Sb3Se2 (R-3m) by HSE06 (remark: without LO-TO splitting) -> highest zone-center phonon 188 cm⁻¹
Mg2Si (Fm-3m), +2.4% uniaxial strain along [001], other dimensions held by HSE06 (remark: without LO-TO splitting) -> highest zone-center phonon 270 cm⁻¹; vs experiment: unstrained Mg2Si (Fm-3m): highest zone-centre phonon 266.9 cm⁻¹ (300 K, infrared-active TO mode)
C40 CrSi2 (P6222), +4.5% uniaxial strain along [11-20] by r2SCAN (remark: without LO-TO splitting) -> highest zone-center phonon 490 cm⁻¹; vs experiment: CrSi2 (P6222): highest zone-centre phonon 456 cm⁻¹ (the highest Raman-active mode, at 295 K, by Raman spectroscopy, on a single crystal)
C5Nb2Si2Ti (P3m1) by HSEsol (remark: without LO-TO splitting) -> highest zone-center phonon 818 cm⁻¹
TaW3 (Immm) by SevenNet-0 (machine-learned potential) (remark: without LO-TO splitting) -> highest zone-center phonon 163 cm⁻¹
Hg3MgNiRh (C2/m), at 4 GPa by r2SCAN (remark: without LO-TO splitting) -> highest zone-center phonon 327 cm⁻¹
F7KLuY (Amm2) by r2SCAN (remark: without LO-TO splitting) -> highest zone-center phonon 527 cm⁻¹
CoIrMoW (Pmmm) by HISS (remark: without LO-TO splitting) -> highest zone-center phonon 250 cm⁻¹